DFT results

L10 NiPt (P4/mmm) / DFT (PBEsol) / DOS near EF (about ±0.2 eV): 1.583 states/eV per atom / average Fermi velocity: 3.063 10⁵ m/s / spin polarization around the Fermi energy: -37.31 % / largest single-site spin moment (m_max): 0.633 μB / orbital magnetic moment μL of the most magnetic species: 0.016 μB [measured: Ni0.5Pt0.5 (alloy, Fm-3m): ordered moment 0.28 μB (for Ni, magnetic diffuse neutron scattering)]